Simulation summary

When ZrTiO4 [I41/a] is calculated with LDA, the calculated E_gap is 3.10 eV. As measured, ZrTiO4 (alloy, Pbcn) has a band gap of 3.65 eV (diffuse reflectance at room temperature).
When rhombohedral BaTiO3 (+2% strain along the [0001] axis, no transverse cell relaxation) is calculated with HSE06, the calculated E_gap is 4.13 eV. When unstrained BaTiO3 (perovskite, P4mm) is measured, the band gap is 3.3 eV (approximate).